{"formula": "ordered Mg₀.₅Hg₀.₅Se", "sg": "P2₁/m, no. 11", "xc": "HLE17", "calculated smallest direct gap [eV]": 0.917}
{"formula": "caesium hexachloroniobate(V)", "sg": "R3̄, no. 148", "xc": "HSE", "calculated smallest direct gap [eV]": 3.573}
{"formula": "In3AlP4", "sg": "R3m", "xc": "optB88-vdW", "calculated smallest direct gap [eV]": 0.906, "lab value": "In3AlP4 (alloy, P63mc): band gap = 2.05 eV (nanostructure, 300 K, cathodoluminescence)"}
{"formula": "Sn3GeS2Se6", "sg": "P3m1", "case": "+1.6% biaxial strain in the (0001) plane", "xc": "LDA", "remark": "doubtful: the gap is so narrow that the bands may be crossed or inverted", "calculated smallest direct gap [eV]": 0.430}
{"formula": "chalcopyrite silver gallium disulfide", "xc": "HSE", "calculated smallest direct gap [eV]": 2.233, "lab value": "band gap = 2.55 eV (chalcopyrite)"}
{"formula": "Ge₅SSe₃Te", "sg": "R3m, no. 160", "case": "at 3 GPa", "xc": "HSE", "calculated smallest direct gap [eV]": 0.570}
{"formula": "CaSnSe2", "sg": "R-3m", "case": "on the lattice of SrSnSe2", "xc": "HSE", "calculated smallest direct gap [eV]": 1.530}
{"formula": "Ga3AlAsSb3", "sg": "Cm", "case": "on the lattice of Ga3AlPSb3", "xc": "HSE", "calculated smallest direct gap [eV]": 0.870}